Computed values

1. Na2GeS3 (Cmc21), on the lattice of Ag2GeS3: r2SCAN (remark: doubtful) m_e* 0.48 m₀
2. PbAl2ZrO6 (R32): HSE06 theoretical smallest direct gap 4.085 eV
3. LaIrSi3 (I4mm), -1% biaxial strain in the (001) plane: r2SCAN theoretical band gap 0.0 eV; vs measured: unstrained LaIrSi3 (I4mm): band gap 0 eV (a metal, no gap)
4. AgSbS2 (R-3): PET-MAD-S 1.6 (machine-learned potential) mean atomic volume 23 A^3/atom; vs measured: AgSbS2 (C2/c): volume 23.17 Å³/atom (diffraction)